DFT results

GGA-PBEsol gives cubic NiCoSi (F-43m, #216) (remark: doubtful) a density of states within about 0.2 eV of the Fermi level of 0.978 states/eV per atom. PET-OMat-S (machine-learned potential) predicts that InGaS3 (C2/m) has a volume of 22.6 Å³/atom. GGA-PBEsol predicts that tetragonal LaPd2Si2 (I4/mmm, #139) (in the LaMn2Si2 lattice) has a density of states within about 0.2 eV of the Fermi level of 0.698 states/eV per atom. r2SCAN+D3(BJ) gives trigonal WHfS3Te (P3m1, #156) (0.5 GPa) a change in volume of -1.324 %. GGA-PBEsol predicts that ZrSi4C3Ge2 (R3m) (at 9 GPa) (remark: doubtful: the cells may differ in a second way, such as a distortion that only some of them made, so their differences needn't come from the stated change) has a change in volume of -6.583 %. r²SCAN predicts that trigonal PbSi5C3Ge3 (P3m1, #156) has a density of states within about 0.4 eV of the Fermi level of 0.269 states/eV per atom. GGA-PBE gives rhombohedral Ta2Si3C5 (R3m, #160) (remark: doubtful: it includes the strain energy of another functional's geometry) an energy of formation of -0.06 eV/atom. MACE-MPA-0 (machine-learned potential) predicts that orthorhombic RuCo3PdSi10 (Imm2, #44) has a lowest optical phonon at the zone centre (negative if imaginary) of 60.62 cm⁻¹. GGA-PBEsol gives trigonal NbMo3S7Se (P3m1, #156) (remark: doubtful: it includes the strain energy of another functional's geometry) an energy of formation of -0.96 eV/atom. GGA-PBEsol gives monoclinic SrGa2As2 (P21/c, #14) ((001)-plane biaxial strain: -3%, cell clamped out of plane) a mean electron mass of 0.29 m_e. GGA-PBEsol predicts that hexagonal CuNi3In2 (P-6m2, #187) (under biaxial strain of +0.5% in the (0001) plane) has a density of states within about 0.2 eV of the Fermi level of 0.488 states/eV per atom and an energy relative to the unstrained cell of 0.334 meV/atom. r²SCAN predicts that NaFeO2 (C2/m) (-1% uniaxial strain along [001]) has a volume of 10.4 Å³/atom. Measurements on unstrained NaFeO2 (Pna21) find a volume of 13.60 Å³/atom (diffraction). LDA (VWN) gives hexagonal TaW3C2 (P63/mmc, #194) a density of states within about 0.4 eV of the Fermi level of 0.671 states/eV per atom. GGA-PBEsol predicts that cubic Ge (Ia-3, #206) has a density of states within about 0.2 eV of the Fermi level of 0.193 states/eV per atom. revTPSS gives tetragonal AgLi3H8N4 (I-4, #82) (under biaxial strain of +3% in the (001) plane) (remark: doubtful) a hole mass (harmonic mean over directions) of 2.551 m_e. GGA-PBE predicts that hexagonal Ir11Ni (P-6m2, #187) (6 GPa) has a density of states within about 0.4 eV of the Fermi level of 1.260 states/eV per atom. GGA-PBE gives gamma-Fe2SiO4 (under biaxial strain of -1.5% in the (001) plane) a density of 4.892 g/cm³, a mean distance to the nearest neighbour of 1.784 Å, a shortest distance from Si to its first shell of neighbours of 1.656 Å, a longest distance from Si to its first shell of neighbours of 1.656 Å and a strain normal to the (001) plane of 1.462 %. In experiments on unstrained Fe2SiO4 (spinel, Fd-3m), the density is 4.85 g/cm³. PBE+D3(BJ) predicts that trigonal ordered GaSe0.75S0.25 (P3m1, #156) (remark: without LO-TO splitting) has a top optical phonon of 324 cm-1. Measurements on GaSe0.75S0.25 (alloy, P-6m2) find a highest zone-centre phonon of 324.9 cm⁻¹ (300 K, Raman scattering). GGA-PBEsol predicts that hexagonal ZrN (P63/mmc, #194) (under biaxial strain of -1.5% in the (11-20) plane) (remark: doubtful) has a mean Fermi velocity of 4.815 10⁵ m/s. GGA-PBE predicts that orthorhombic PdAuSn8 (C222, #21) (under biaxial strain of +1% in the (001) plane) has a volume of 26.5 Å³/atom. PBE+U gives Mn2Bi2Pb4O13 (Imm2) a largest spin moment on one atom of 3.230 μB. r²SCAN gives tetragonal ordered GaP0.5Sb0.5 (P-4m2, #115) (P-4m2 site ordering, fraction of unlike pairs = 17%) an energy of formation of -0.31 eV/atom. LDA gives Cs2IBr (Fm-3m) a static permittivity of 7.6. rVV10 predicts that B32 LiCd has an elastic constant C44 of 29.52 GPa and a Poisson's ratio (Hill average) of 0.336.